Calculated properties

[r2SCAN+rVV10] trigonal Hf₄C₃F₂ (space group P-3m1): V/N = 12.9 Å³/atom
[r2SCAN+D4] monoclinic MoO₃ (space group P2₁/c): V/N = 12.9 Å³/atom [measured: MoO3 (Pnma): volume = 12.69 Å³/atom (diffraction)]
[DFT-r2SCAN] Rb2TeO4 (space group P4122): V/N = 19.1 Å³/atom
[DFT-r2SCAN] trigonal Ge₃SiS₂F₆ (space group P31m): V/N = 16.6 Å³/atom
[DFT-r2SCAN] monoclinic NaCuS₄ (space group P2/m): V/N = 18.8 Å³/atom
[DFT-r2SCAN] monoclinic TbBiNb₂O₈ (space group P2): V/N = 12.7 Å³/atom
[DFT-r2SCAN] ThNiSi (space group P63/mmc): V/N = 19.4 Å³/atom
[r2SCAN+rVV10] orthorhombic Cs₂MoO₄: V/N = 22.3 Å³/atom [measured: volume = 23.15 Å³/atom (diffraction)]
[r2SCAN+rVV10] tetragonal Ir₃Pt₄Cu₂ (space group I4/mmm): V/N = 13.9 Å³/atom
[DFT-r2SCAN] cubic K₂NaBF₆ (space group Fm-3m): V/N = 11.8 Å³/atom
[DFT-r2SCAN] orthorhombic BaCd₂ (space group Imma): V/N = 31.8 Å³/atom
[r2SCAN+rVV10] lizardite Mg₃Si₂O₅(OH)₄ (space group P6₃cm): V/N = 9.8 Å³/atom [measured: volume = 9.89 Å³/atom (diffraction)]
[r2SCAN+rVV10] CuFeSe2 (space group I-42d): V/N = 20.8 Å³/atom [measured: CuFeSe2 (P-42c): volume = 21.12 Å³/atom (diffraction)]
[DFT-r2SCAN] orthorhombic ThBC (space group Cmcm): V/N = 14.7 Å³/atom
[DFT-r2SCAN] cubic Rh₂ZrGa (space group Fm-3m): V/N = 15.6 Å³/atom
[DFT-r2SCAN] orthorhombic Ti₃ON (space group Imm2): V/N = 11.2 Å³/atom